1. RbLiZn3O4 in Cm: PBEsol static dielectric constant κ 11
2. Mg3Zn3S2Te3Se in Cm, uniaxial [010] strain of -1%: r2SCAN static dielectric constant κ 9
3. 9R perovskite barium metasilicate, uniaxial [1-100] strain of -3%: r²SCAN+D4 static dielectric constant κ 20 [measured: unstrained BaSiO3 (P212121): static permittivity 11.1 (polycrystal, 92.4% dense, Hakki-Coleman resonator)]
4. IrPTe in Pmn21: PBEsol (remark: doubtful) static dielectric constant κ 23
5. Sr3CaO4 in Cmmm: PBEsol static dielectric constant κ 21
6. SrYCuS3 in Cmcm: PBEsol static dielectric constant κ 15
7. Rb2Na2Mg3ZnAs4 in Fmm2: PBEsol (remark: doubtful) static dielectric constant κ 15
8. Mg4AsSe2Cl in I4/mmm: PBEsol static dielectric constant κ 25
9. MgCdZn2S4 in Amm2: PBEsol static dielectric constant κ 9
10. Ba2ZrSnO6 in Fm-3m, P = 4.5 GPa: r2SCAN static dielectric constant κ 22
11. CaGeS2 in Pm: PBEsol (remark: doubtful) static dielectric constant κ 46
12. aluminum niobate in P2/c: r²SCAN+D3(BJ)-ATM static dielectric constant κ 22 [measured: AlNbO4 (C2/m): static permittivity 12 (ceramic, microwave frequency)]
13. ordered K0.75Rb0.25Br in Cmmm, lattice parameters set to K3RbCl4 values: r2SCAN static dielectric constant κ 4
14. NaCd2InS4 in I-42m: PBEsol static dielectric constant κ 9
15. Rb2CaCd2Te4 in C2/m, on the lattice of Cs2CaCd2Te4: PBEsol static dielectric constant κ 13
16. Li2RbPS4 in I-42m: SOGGA static dielectric constant κ 7
17. GaAl2N3 in Imm2, P = 10 GPa: r2SCAN static dielectric constant κ 8
18. SnPbGeTe3 in Cc: r2SCAN (remark: doubtful) static dielectric constant κ 65
19. Sr4YSc7O16 in Pm: PBEsol static dielectric constant κ 20
20. BaSrPCl in R3m: PBEsol (remark: doubtful) static dielectric constant κ 15
21. MgPtO3 in R3c: r²SCAN+D3(BJ) static dielectric constant κ 11
22. Cu2Al2S3Te in C2, (100) in-plane biaxial strain of +2.25%: PBEsol (remark: doubtful) static dielectric constant κ 10
23. CuInGeS4 in I-4, (100) in-plane biaxial strain of +1%: r2SCAN static dielectric constant κ 9
24. Ag2ZnSiS4 in Pc, (010) in-plane biaxial strain of -1.5%: r2SCAN static dielectric constant κ 8